[derived from a Pourbaix diagram (r2SCAN+U, with tabulated energies of ions and oxides)] barium manganese tantalum oxide Ba2MnTaO6 in I4/mmm, #139: maximum Pourbaix decomposition energy per Mn atom at pH 0 from 1.23 to 1.8 V = 4.76 eV